compound & symmetry & case & theory & remark & result & measured \\
\hline
lithium peroxide & P4$_2$/mnm, No. 136 & under uniaxial strain of +1.6% in the [100] direction, other dimensions fixed & PBEsol & without LO-TO splitting & highest phonon wavenumber at q = 0 (without LO–TO splitting) 877 1/cm & unstrained LiO (P63/mmc): highest zone-centre phonon 790 cm⁻¹ (powder, Raman) \\
CdHgZn4Se2Te4 & P2 & - & HSE06 & doubtful: it includes the strain energy of another functional's geometry & formation enthalpy -0.45 eV per atom & - \\
Ga2S2Se & Cc & - & r2SCAN+SOC & - & formation enthalpy -0.79 eV per atom & - \\
Rb$_2$KInBr$_4$ & P2/m, No. 10 & +2% uniaxial deformation along [001] & PBEsol & - & static dielectric constant ε$_0$ 10.2 & - \\
LaYPd$_2$ & Pm, No. 6 & - & r2SCAN & - & density of electronic states g(E) within roughly 0.4 eV on either side of the Fermi level 0.659 states/eV per atom & - \\
RbLiHgTe$_2$ & I$\bar{4}$m2, No. 119 & - & optPBE-vdW & - & average electron effective mass 0.10 m₀ & - \\
TaRuFe$_4$ & F$\bar{4}$3m, No. 216 & - & PBEsol & doubtful & net magnetic moment μ 0.98 μB per atom & - \\
NbRh$_3$Ga$_2$ & P4/mmm, No. 123 & - & SevenNet-0 (machine-learned potential) & - & lowest optical-branch frequency at the BZ center (negative for an imaginary mode) 68.71 1/cm & - \\
ScHfMo$_4$ & F$\bar{4}$3m, No. 216 & - & r2SCAN+SOC & - & density of electronic states g(E) within roughly 0.2 eV on either side of the Fermi level 0.714 states/eV per atom & - \\
MgCu$_2$GeSe$_3$Te & Cm, No. 8 & - & SevenNet-l3i5 (machine-learned potential) & - & formation enthalpy -0.43 eV per atom & - \\
cubic BaFeO$_3$ & Pm$\bar{3}$m, No. 221 & - & r2SCAN+SOC & - & net magnetic moment μ 0.80 μB per atom & saturation moment per atom 0.7 μB (cubic perovskite, powder, in a saturating field, magnetisation) \\
CsInBr$_2$ & R$\bar{3}$m, No. 166 & (0001)-plane biaxial strain: +0.75% & B1WC & - & calculated bandgap 3.30 eV & - \\